Simulation summary

PBEsol gives Mn2Fe2CoNi3 (P4mm) (at 5 GPa) a lattice parameter along the a axis of 2.413 Å, a unit-cell edge length c of 14.07 Å, a theoretical density of 9.256 g cm⁻³, an avg. NN distance rNN of 2.402 Å, a d_min(Ni–first shell) of 2.413 Å and a longest Ni bond length in the first coordination shell of 2.479 Å.
Experimentally, unstrained CuBa2HgO4 (P4/mmm) has a = 3.878, c = 9.507 Å. LDA gives CuBa₂HgO₄ (P4/mmm, no. 123) (biaxial ε∥ = +1.5%, (001) plane) a lattice parameter along the a axis of 3.859 Å, a unit-cell edge length c of 9.307 Å, a theoretical density of 7.220 g cm⁻³, an avg. NN distance rNN of 2.124 Å, a d_min(O–first shell) of 1.930 Å and a longest O bond length in the first coordination shell of 1.956 Å.
When BaCO3 (Pnma) is measured, a = 6.436, b = 5.31, c = 8.912 Å (298 K, diffraction, on the paper's own axes) and the density is 4.29 g/cm³ (witherite, specific gravity). LDA predicts that BaCO₃ (barium carbonate) (Pnma, no. 62) has a lattice parameter along the a axis of 6.160 Å, a cell parameter along the b axis of 5.254 Å, a unit-cell edge length c of 8.854 Å, a theoretical density of 4.574 g cm⁻³, an avg. NN distance rNN of 1.566 Å and a shortest interatomic distance involving Ba of 2.683 Å.
PBE+D3(BJ) gives V₃SeI₇ (P6₃mc, no. 186) (under 2 GPa) a lattice parameter along the a axis of 7.259 Å, a unit-cell edge length c of 12.65 Å, a theoretical density of 6.446 g cm⁻³, an avg. NN distance rNN of 2.602 Å and a mean bond length between the V site and its 8 nearest neighbours of 2.724 Å.
PBE+D3(BJ) gives Ga₆SeS₅ (Cm, no. 8) (biaxial ε∥ = +1%, (100) plane) a lattice parameter along the a axis of 15.64 Å, a cell parameter along the b axis of 3.683 Å, a unit-cell edge length c of 11.56 Å, a theoretical density of 4.037 g cm⁻³, an avg. NN distance rNN of 2.371 Å and a d_min(Ga–first shell) of 2.351 Å.
Experimentally, BiCuSCl2 (orthorhombic Cmcm) has a = 3.978, b = 12.763, c = 8.604 Å (precession-assisted 3D electron diffraction, on the paper's own axes). PBE+D3(BJ) gives BiCuSCl₂ (Cmcm, no. 63) (-2% uniaxial deformation along [100]) a lattice parameter along the a axis of 3.934 Å, a cell parameter along the b axis of 12.70 Å, a unit-cell edge length c of 8.484 Å, a theoretical density of 5.883 g cm⁻³, an avg. NN distance rNN of 2.554 Å and a d_min(Bi–first shell) of 2.691 Å.
PBEsol gives SnSi5C6 (R3) (-0.8% biaxial strain in the (0001) plane) a lattice parameter along the a axis of 5.422 Å, a unit-cell edge length c of 15.56 Å, a theoretical density of 4.164 g cm⁻³, an avg. NN distance rNN of 1.895 Å, a d_min(Sn–first shell) of 2.104 Å and a longest Sn bond length in the first coordination shell of 2.105 Å.
PBEsol gives Al₂CuPd (P3̄m1, no. 164) a lattice parameter along the a axis of 3.736 Å, a unit-cell edge length c of 5.202 Å, a theoretical density of 5.915 g cm⁻³ and an avg. NN distance rNN of 2.507 Å.
PBE predicts that Cu₅In₃O₄ (Pm, no. 6) has a lattice parameter along the a axis of 5.058 Å, a cell parameter along the b axis of 6.838 Å, a unit-cell edge length c of 6.226 Å, a theoretical density of 5.731 g cm⁻³, an avg. NN distance rNN of 1.954 Å and a β (conventional cell) of 102.3 °.
PBEsol gives Hf₂ScLaO₇ (C2, no. 5) (ordered, space group C2, 100% unlike pairs) a lattice parameter along the a axis of 6.901 Å, a cell parameter along the b axis of 9.141 Å, a unit-cell edge length c of 5.449 Å, a theoretical density of 6.361 g cm⁻³ and an avg. NN distance rNN of 2.006 Å.
PBE+U gives CrTiLa₂O₇ (Cmc2₁, no. 36) a lattice parameter along the a axis of 3.987 Å, a cell parameter along the b axis of 25.35 Å and a unit-cell edge length c of 5.501 Å.
PBEsol gives Zn₂Mg₆Te₇Se (Imm2, no. 44) (biaxial ε∥ = -1.5%, (001) plane) a lattice parameter along the a axis of 8.276 Å, a cell parameter along the b axis of 11.17 Å, a unit-cell edge length c of 8.524 Å, a theoretical density of 5.261 g cm⁻³, an avg. NN distance rNN of 2.657 Å and a d_min(Mg–first shell) of 2.583 Å.
Experimentally, unstrained Ti3C2Ge (P63/mmc) has a = 3.07, c = 17.76 Å and a density of 5.55 g/cm³ (theoretical density from lattice parameters). PBE predicts that Ti₃C₂Ge MAX phase (biaxial ε∥ = -1.2%, (0001) plane) has a lattice parameter along the a axis of 3.060 Å, a unit-cell edge length c of 18.02 Å, a theoretical density of 5.461 g cm⁻³, an avg. NN distance rNN of 2.211 Å, a d_min(C–first shell) of 2.080 Å and a longest C bond length in the first coordination shell of 2.186 Å.
Measurements on BiSe (halite, Fm-3m) at ambient pressure find a = 5.99 Å (298 K). Measurements on BiSe (nevskite, P-3m1) at ambient pressure find a density of 8.31 g/cm³. PBE gives rock-salt bismuth monoselenide (under 3 GPa) a lattice parameter along the a axis of 6.064 Å, a theoretical density of 8.579 g cm⁻³, an avg. NN distance rNN of 3.032 Å, a d_min(Bi–first shell) of 3.032 Å, a longest Bi bond length in the first coordination shell of 3.032 Å and a ΔV/V of -4.747 %.
PBEsol predicts that ordered Sn₀.₁Ge₀.₈Si₀.₁ (Cm, no. 8) (biaxial ε∥ = -1.5%, (001) plane) has a lattice parameter along the a axis of 13.23 Å, a cell parameter along the b axis of 3.999 Å, a unit-cell edge length c of 9.936 Å, a theoretical density of 5.238 g cm⁻³, an avg. NN distance rNN of 2.433 Å and a d_min(Sn–first shell) of 2.577 Å.
PBE gives Zr₂NdNaO₆ (Fm3̄m, no. 225) (under 10 GPa) a lattice parameter along the a axis of 8.119 Å, a theoretical density of 5.532 g cm⁻³, an avg. NN distance rNN of 2.198 Å, a d_min(Nd–first shell) of 2.870 Å, a longest Nd bond length in the first coordination shell of 2.870 Å and a ΔV/V of -5.574 %.